First-principles data

Crystal  Space group  Case  Method  Calculated lowest direct bandgap [eV]  measured
GeO2  -  (001)-oriented film, around 9 angstroms thick, outermost oxygen swapped out for selenium  HSE  2.349  -
(001) pyrite-type OsS2 surface  No. 205  8.5 Å thick  LDA  0.421  -
(100) ordered Si0.5Ge0.5 surface  No. 51  7.9 Å layer with hydrogen surface passivation  GGA-PBE  1.280  -
(11-20) ZnCd2STe2 surface  No. 156  6.5 Å thick  HSE06@PBE  2.370  -
diamond-cubic Ge  Fd-3m  (001) surface, 8.6 Å film, hydrogen-capped  HSE  1.827  -
AgHF2  R-3m  (11-20) surface, 9.3 Å film  HSE03  3.490  -
Mo2WS3Se3  No. 8  nanosheet, 2 ML  GGA-PBEsol  1.355  -
In2GaAlN4  P3m1  (11-20) surface, 8.4 Å film  TPSS  0.842  -
ordered In0.5Ga0.5N  No. 122  -  HSE06@PBE  1.274  In0.5Ga0.5N (alloy, wurtzite, P63mc): band gap = 1.75 eV (film, 295 K, optical absorption)
Sr2HfZrO6  P21/c  (001) surface, 5.9 Å film  HSE06@PBE  4.705  -
In4Se3S  C2/m  sheet, 1 layer  r2SCAN+D4  2.156  -
SrAgSeF  P4/nmm  (100) surface, 4.2 Å film  GGA-PBEsol  1.056  -
Al3PAs2  P3m1  (11-20) surface, 7.9 Å film  HSE03  1.890  -
Ta2O5 (tantalum oxide)  No. 65  (010) surface plane, 19.7 Å thick  HSE06@PBE  3.793  bulk Ta2O5 (Amm2): band gap = 4.0 eV (powder, diffuse reflectance)
BaAl2P2 (barium aluminum phosphide)  No. 194  (11-20) surface plane, 4.0 Å thick  BLYP  1.154  -
Ge3SSeTe  P3m1  (11-20) surface, 4.0 Å film  PBE0@PBE  2.353  -
As2STe2  No. 8  -  r²SCAN  0.431  -
BN  No. 42  nanosheet, 1L  r²SCAN  5.404  BN (hexagonal layered, P63/mmc): smallest direct gap = 6.36 eV (film, 300 K, photocurrent excitation spectroscopy)
HfZrS4  C2/m  -  rev-vdW-DF2  0.735  -
(10-10) WZ AlAs surface  -  7.0 Å thick  HSE06@PBE  2.399  bulk AlAs (phase not stated): smallest direct gap = 3.13 eV (4 K)
(001) HfGeO4 surface  No. 13  4.9 Å thick  WC  2.594  -
zabuyelite (Li2CO3)  C2/c  -  PBE0@PBE  8.143  optical gap = 7.5 eV (roughly, between 7.1 and 7.6 eV by the onset's assumed shape, at 295 K, by reflection electron energy loss spectroscopy)
InAs (indium arsenide)  -  (110)-oriented film, around 9 angstroms thick, outermost arsenic swapped out for nitrogen  HSEsol  0.180  -
YNbO4 (yttrium niobium oxide)  No. 4  (100) surface plane, 15.3 Å thick  HSE03  3.826  bulk YNbO4 (C2/c): band gap = 4.1 eV (powder, absorption edge and luminescence excitation)
InS  P63/mmc  sheet, 1 layer  HSE06@PBE  2.757  bulk InS (Pnnm): smallest direct gap = 2.44 eV (single crystal, 300 K, optical measurements)
(11-20) Al3P2As surface  No. 156  9.8 Å thick  r2SCAN+D3(BJ)  1.333  -
anhydrite (CaSO4)  No. 63  -  PBEsol0  9.242  -
(11-20) ordered In0.5Al0.5P0.5Sb0.5 surface  No. 156  8.5 Å thick  HSE  2.053  -
(11-20) ordered LiTa0.5Nb0.5O3 surface  No. 148  10.3 Å thick  vdW-DF-C09  3.140  -
orthorhombic NaBF4  -  -  HSE06@PBE  10.85  -
ZnSe (zinc selenide)  -  (110)-oriented film, around 8 Å in thickness  revPBE  2.051  -
Na3AsS4  P-421c  -  HSE06@PBE  2.536  -